Computed values

Task: estimate the r2SCAN+rVV10 result for GaSeI [P3m1].
Answer: computed VBM–CBM gap 0.4 eV

Task: estimate the HSE06 result for AgHgIS [No. 19].
Answer: computed VBM–CBM gap 2.3 eV

Q: What does PBE give for Br3RbV [No. 194]?
A: The computed VBM–CBM gap is 1.5 eV.

Task: estimate the HSE06 result for lithium beryllium phosphate (LiBePO4) [No. 82].
Answer: computed VBM–CBM gap 8.6 eV

Q: What does r2SCAN+rVV10 give for orthorhombic MnS4Sb2?
A: The computed VBM–CBM gap is 1.0 eV.
Experiment gives MnS4Sb2 (phase not stated) a band gap of 1.0 eV (600 to 750 K, thermal gap, electrical conductivity).

Task: estimate the r2SCAN result for ruthenium disulphide (RuS2) [No. 119].
Answer: computed VBM–CBM gap 0.5 eV
Experiment gives RuS2 (pyrite, Pa-3) a band gap of 1.25 eV (n-type).

Q: What does r2SCANh give for LuO6Sr2Ta [No. 225]?
A: The computed VBM–CBM gap is 5.0 eV.

Q: What does r2SCAN+rVV10 give for Cl6Cs2KTl [No. 225]?
A: The computed VBM–CBM gap is 2.9 eV.

Task: estimate the r2SCAN+U+rVV10 result for manganese(III) oxyhydroxide (MnO(OH)) [No. 4].
Answer: computed VBM–CBM gap 0.1 eV

Task: estimate the HSE06 result for Cu2GaInS4 [No. 82].
Answer: computed VBM–CBM gap 1.7 eV

Q: What does HSE06 give for CuGaI4 [No. 112]?
A: The computed VBM–CBM gap is 1.9 eV.

Q: What does HSE06 give for AlF5RbTl [No. 47]?
A: The computed VBM–CBM gap is 5.8 eV.

Q: What does PBE give for CrSiB [Cmcm]?
A: The computed VBM–CBM gap is 0.0 eV.

Task: estimate the PBE result for Al2NiSc [No. 63].
Answer: computed VBM–CBM gap 0.0 eV

Q: What does DD-r2SCANH with spin-orbit coupling give for Sr2CoH5 [P4/nmm]?
A: The computed VBM–CBM gap is 1.1 eV.

Q: What does HSE06 give for O6PbSrTaTl [No. 146]?
A: The computed VBM–CBM gap is 3.2 eV.

Q: What does r2SCAN+rVV10 give for As2HgRa2 [No. 72]?
A: The computed VBM–CBM gap is 0.8 eV.

Q: What does r2SCAN give for SbTc [No. 194]?
A: The computed VBM–CBM gap is 0.0 eV.

Q: What does r2SCAN give for Na4O3Sn [No. 9]?
A: The computed VBM–CBM gap is 2.1 eV.

Q: What does r2SCAN+rVV10 give for AlH4KO14P4 [No. 2]?
A: The computed VBM–CBM gap is 6.5 eV.

Task: estimate the HSE06 result for Cs2KP [No. 216].
Answer: computed VBM–CBM gap 1.8 eV

Task: estimate the HSE06 result for Cl6In2Si [No. 225].
Answer: computed VBM–CBM gap 2.9 eV

Q: What does r2SCAN+U give for Co3Fe2GeO8 [R3m]?
A: The computed VBM–CBM gap is 1.8 eV.

Q: What does GW (G0W0@r2SCAN) give for CdI6In4 [No. 128] (start: r²SCAN)?
A: The computed VBM–CBM gap is 2.4 eV.

Task: estimate the r2SCAN+rVV10 result for Rb2YBiS4 [P2/c].
Answer: computed VBM–CBM gap 2.8 eV

Task: estimate the PBE result for O10Sr4Ti3 [No. 139].
Answer: computed VBM–CBM gap 1.9 eV
Measurements on O10Sr4Ti3 (I4/mmm) find a band gap of 3.39 eV (film, 49.3 nm, in the basal plane, ellipsometry and reflectivity).

Q: What does r2SCAN give for CdCoCuGd6 [No. 71]?
A: The computed VBM–CBM gap is 0.0 eV.

Q: What does HSE06 give for CoITe [No. 156]?
A: The computed VBM–CBM gap is 0.9 eV.

Task: estimate the HSE06 result for bismuth orthoborate (BiBO3) [No. 167].
Answer: computed VBM–CBM gap 3.7 eV

Task: estimate the r2SCAN+rVV10 result for BeBiCl5 [No. 62].
Answer: computed VBM–CBM gap 3.1 eV

Task: estimate the r2SCAN result for LaRhPtGeSi [P4/nmm].
Answer: computed VBM–CBM gap 0.0 eV

Q: What does r2SCAN give for Al2AsPtSr [No. 107]?
A: The computed VBM–CBM gap is 0.0 eV.